rhombohedral C1 Ge1 Si2(11-20) surface [R3m], 10.1 Å film; BLYP; theoretical energy band gap 0.00 eV
RbKH2 [R-3m], (11-20) surface, 8.3 Å film; PBE+D3(BJ); theoretical energy band gap 2.38 eV
monoclinic ordered NbAs₁.₅P₀.₅ [Cm]; DFT (r2SCAN); theoretical energy band gap 0.00 eV
tetragonal O2 Pb1 Sn1 [P4/nmm], sheet, 2 layers; HSE06@PBE; theoretical energy band gap 2.49 eV
anatase hafnium oxide(001) surface, 10.5 Å film; DFT (r2SCAN); theoretical energy band gap 4.16 eV; vs measured: bulk HfO2 (phase not stated): band gap 5.78 eV
trigonal Al1 B1 N2(11-20) surface [P3m1], 5.7 Å film; PBE0@PBE; theoretical energy band gap 4.34 eV
Ni3In2Bi2 [C2/m], (001) surface, 10.2 Å film; DFT (r2SCAN); theoretical energy band gap 0.00 eV
SrHfNb2O8 [Cm]; HSE06@PBE; theoretical energy band gap 4.79 eV
Rh2S3, (0001) film, about 8 Å thick, with Al for the outermost Rh; DFT (PBE); theoretical energy band gap 0.84 eV
monoclinic ordered Sb₂Se₀.₅Te₂.₅ [P2/m], sheet, 2 layers; PBE+D3(BJ); theoretical energy band gap 0.37 eV
monoclinic Al2 Ga1 Li3 O6(010) surface [C2/m], 12.8 Å film; DFT (PBE); theoretical energy band gap 3.46 eV
I6 Na2 Re1, sheet; DFT (PBEsol); theoretical energy band gap 0.87 eV
orthorhombic Br2 Mn1 S2 Ti1 [Pmm2]; DFT (LDA); theoretical energy band gap 0.00 eV
monoclinic ordered W₀.₅Mo₀.₅S₂ [C2/m], sheet, 3 layers; DFT (PBE); theoretical energy band gap 1.03 eV; vs measured: W0.5Mo0.5S2 (alloy, P63/mmc): optical gap 1.87 eV (1 layer, reflectance contrast at room temperature)
scotlandite (lead sulfite); SCAN; theoretical energy band gap 3.71 eV
SbNbS4 [P2/m]; DFT (PBE); theoretical energy band gap 0.00 eV